In4PAs2Sb (Pmm2) by r2SCAN meta-GGA (remark: doubtful: two programs disagree under PBEsol) → orientation-averaged phonon thermal conductivity at room temperature 13.94 W/(m K)
NaLiAl2O4 (R-3m), superlattice with a 1 + 1 repeat by PET-MAD-S 1.6 (machine-learned potential) → orientation-averaged phonon thermal conductivity at room temperature 18.18 W/(m K), phonon thermal conductivity κ_ph in the plane normal to c at room temperature 24.19 W/(m K), c-axis component of the lattice thermal conductivity tensor at room temperature 6.165 W/(m K), average lattice thermal conductivity of the isotopically pure crystal at room temperature 18.49 W/(m K)
Al4PAs3 (Amm2), at 4 GPa by PET-OMAD-S (machine-learned potential) → orientation-averaged phonon thermal conductivity at room temperature 37.97 W/(m K), average lattice thermal conductivity of the isotopically pure crystal at room temperature 37.97 W/(m K)
CdHgZn2S4 (P-42m) by r2SCAN meta-GGA (remark: doubtful) → orientation-averaged phonon thermal conductivity at room temperature 3.435 W/(m K), phonon thermal conductivity κ_ph in the plane normal to c at room temperature 3.798 W/(m K), c-axis component of the lattice thermal conductivity tensor at room temperature 2.709 W/(m K), average lattice thermal conductivity of the isotopically pure crystal at room temperature 3.540 W/(m K)
BN (boron nitride) (F-43m) by GGA-PBEsol → orientation-averaged phonon thermal conductivity at room temperature 874.3 W/(m K), average lattice thermal conductivity of the isotopically pure crystal at room temperature 1839 W/(m K) [expt.: thermal conductivity 6 W/(cm K) (cubic, 300 K)]
sanmartinite (zinc tungstate) by PET-OMAD-S (machine-learned potential) → orientation-averaged phonon thermal conductivity at room temperature 4.063 W/(m K), average lattice thermal conductivity of the isotopically pure crystal at room temperature 4.086 W/(m K) [expt.: thermal conductivity 4.54 W/(m K) (along c, 300 K, steady-state longitudinal heat flow)]
MgZnS2 (Pmc21) by PET-MAD-S 1.6 (machine-learned potential) → orientation-averaged phonon thermal conductivity at room temperature 15.50 W/(m K), average lattice thermal conductivity of the isotopically pure crystal at room temperature 16.23 W/(m K)
InGaP2 (P-4m2), superlattice with a 2 + 2 repeat by PET-OMAD-S (machine-learned potential) → orientation-averaged phonon thermal conductivity at room temperature 31.96 W/(m K), phonon thermal conductivity κ_ph in the plane normal to c at room temperature 35.28 W/(m K), c-axis component of the lattice thermal conductivity tensor at room temperature 25.31 W/(m K), average lattice thermal conductivity of the isotopically pure crystal at room temperature 32.79 W/(m K)
Ba2NBr (R-3m) by PET-OMat-S+D3(BJ) (machine-learned potential) → orientation-averaged phonon thermal conductivity at room temperature 1.674 W/(m K), phonon thermal conductivity κ_ph in the plane normal to c at room temperature 1.794 W/(m K), c-axis component of the lattice thermal conductivity tensor at room temperature 1.435 W/(m K), average lattice thermal conductivity of the isotopically pure crystal at room temperature 1.679 W/(m K)
Mg3ZnO4 (P-43m) by r2SCAN meta-GGA → orientation-averaged phonon thermal conductivity at room temperature 42.26 W/(m K), average lattice thermal conductivity of the isotopically pure crystal at room temperature 45.96 W/(m K)
Cd3ZnS4 (P-43m) by PET-OMat-S (machine-learned potential) → orientation-averaged phonon thermal conductivity at room temperature 11.20 W/(m K), average lattice thermal conductivity of the isotopically pure crystal at room temperature 11.74 W/(m K)
MgZnSSe (P63mc), at 2 GPa by PET-OMat-S (machine-learned potential) → orientation-averaged phonon thermal conductivity at room temperature 11.70 W/(m K), phonon thermal conductivity κ_ph in the plane normal to c at room temperature 13.54 W/(m K), c-axis component of the lattice thermal conductivity tensor at room temperature 8.035 W/(m K), average lattice thermal conductivity of the isotopically pure crystal at room temperature 12.21 W/(m K)
Cd6Se5Te (P3m1) by PET-MAD-S 1.6 (machine-learned potential) → orientation-averaged phonon thermal conductivity at room temperature 3.946 W/(m K), phonon thermal conductivity κ_ph in the plane normal to c at room temperature 3.876 W/(m K), c-axis component of the lattice thermal conductivity tensor at room temperature 4.084 W/(m K), average lattice thermal conductivity of the isotopically pure crystal at room temperature 4.020 W/(m K)
PbFCl-type BaFI by PET-MAD-S 1.6 (machine-learned potential) → orientation-averaged phonon thermal conductivity at room temperature 1.509 W/(m K), phonon thermal conductivity κ_ph in the plane normal to c at room temperature 1.818 W/(m K), c-axis component of the lattice thermal conductivity tensor at room temperature 0.890 W/(m K), average lattice thermal conductivity of the isotopically pure crystal at room temperature 1.510 W/(m K)
3R delafossite YCuO2, +0.8% isotropic strain within the (0001) plane by PET-OMAD-S+D3(BJ) (machine-learned potential) → orientation-averaged phonon thermal conductivity at room temperature 15.54 W/(m K), phonon thermal conductivity κ_ph in the plane normal to c at room temperature 14.68 W/(m K), c-axis component of the lattice thermal conductivity tensor at room temperature 17.26 W/(m K), average lattice thermal conductivity of the isotopically pure crystal at room temperature 15.68 W/(m K)
BaSe3 (barium triselenide) (P-421m), at 1.5 GPa by PET-MAD-S 1.6 (machine-learned potential) → orientation-averaged phonon thermal conductivity at room temperature 1.273 W/(m K), phonon thermal conductivity κ_ph in the plane normal to c at room temperature 1.267 W/(m K), c-axis component of the lattice thermal conductivity tensor at room temperature 1.284 W/(m K), average lattice thermal conductivity of the isotopically pure crystal at room temperature 1.281 W/(m K) [expt.: BaSe3 (P-421m) at ambient pressure: thermal conductivity 1.07 W/(m K) (polycrystal, 295 K, total thermal conductivity of a semiconductor)]
zinc-blende cadmium telluride (F-43m) by PET-OMat-S (machine-learned potential) → orientation-averaged phonon thermal conductivity at room temperature 5.876 W/(m K), average lattice thermal conductivity of the isotopically pure crystal at room temperature 5.983 W/(m K) [expt.: thermal conductivity 7.5 W/(m K) (300 K)]
ZnHg3Se4 (P-43m) by r2SCAN meta-GGA → orientation-averaged phonon thermal conductivity at room temperature 0.779 W/(m K), average lattice thermal conductivity of the isotopically pure crystal at room temperature 0.779 W/(m K)
SnSi2 (I-4m2) by GGA-PBEsol (remark: doubtful: two programs disagree under PBEsol) → orientation-averaged phonon thermal conductivity at room temperature 39.54 W/(m K), phonon thermal conductivity κ_ph in the plane normal to c at room temperature 43.92 W/(m K), average lattice thermal conductivity of the isotopically pure crystal at room temperature 43.57 W/(m K)
ZnTe (zinc telluride) (F-43m) by GGA-PBEsol → orientation-averaged phonon thermal conductivity at room temperature 22.68 W/(m K), average lattice thermal conductivity of the isotopically pure crystal at room temperature 23.95 W/(m K) [expt.: thermal conductivity 18 W/(m K) (300 K)]
ZnRh2O4 (Fd-3m) by PET-MAD-S 1.6 (machine-learned potential) → orientation-averaged phonon thermal conductivity at room temperature 42.58 W/(m K), average lattice thermal conductivity of the isotopically pure crystal at room temperature 44.48 W/(m K)
2H delafossite AuAlO2 by r2SCAN meta-GGA → orientation-averaged phonon thermal conductivity at room temperature 38.37 W/(m K), phonon thermal conductivity κ_ph in the plane normal to c at room temperature 40.78 W/(m K), c-axis component of the lattice thermal conductivity tensor at room temperature 33.56 W/(m K), average lattice thermal conductivity of the isotopically pure crystal at room temperature 38.41 W/(m K)
NaLiMgS2 (P3m1) by r2SCAN meta-GGA → orientation-averaged phonon thermal conductivity at room temperature 3.692 W/(m K), phonon thermal conductivity κ_ph in the plane normal to c at room temperature 4.465 W/(m K), c-axis component of the lattice thermal conductivity tensor at room temperature 2.147 W/(m K), average lattice thermal conductivity of the isotopically pure crystal at room temperature 3.717 W/(m K)
GeSiO4 (Cmmm) by PET-OMat-S+D3(BJ) (machine-learned potential) → orientation-averaged phonon thermal conductivity at room temperature 48.00 W/(m K), average lattice thermal conductivity of the isotopically pure crystal at room temperature 50.25 W/(m K)